{"formula": "AuTi₂As₃", "sg": "#115", "xc": "HSE", "lowest optical phonon at the zone centre (negative if imaginary) [cm⁻¹]": 62.67}
{"formula": "SrCuTeF", "sg": "P4/nmm", "xc": "GGA-PBEsol", "calculated smallest direct gap [eV]": 1.433}
{"formula": "titanium(IV) nitride (Ti₃N₄)", "sg": "#12", "xc": "HSE", "calculated band gap [eV]": 1.12, "expt.": "Ti3N4 (phase not stated): optical gap = 0.93 eV"}
{"formula": "hexagonal molybdenum phosphide", "case": "(112̄0) biaxial strain, ε = -1%", "xc": "BLYP", "density of states within about 0.2 eV of the Fermi level [states/eV per atom]": 0.466, "mean Fermi velocity [10⁵ m/s]": 5.331, "Drude plasma energy (mean over directions) [eV]": 5.077, "resistivity times mean free path, ρλ (mean over directions) [10⁻¹⁶ Ω m²]": 11.53, "energy relative to the unstrained cell [meV/atom]": 3.974, "mean in-plane stress, positive in tension [GPa]": -4.103}
{"formula": "GaAl₂P₂N", "sg": "#44", "xc": "DFT-LDA", "bulk modulus [GPa]": 115}
{"formula": "Zn₂HgPI₃", "sg": "#6", "xc": "r²SCAN", "electron effective mass [m_e]": 0.21}
{"formula": "MgZn₃O₄", "sg": "#215", "case": "uniaxial [001] strain of -3%", "xc": "HSE", "calculated smallest direct gap [eV]": 2.988, "expt.": "Mg0.25Zn0.75O (alloy, wurtzite, P63mc): band gap = 3.8 eV (film, 300 K, optical absorption)"}
{"formula": "LiBiOSe", "sg": "P4/nmm", "case": "-2.25% biaxial strain in the (001) plane", "xc": "SevenNet-l3i5+D3(BJ) (machine-learned potential)", "volume [Å³/atom]": 17.1}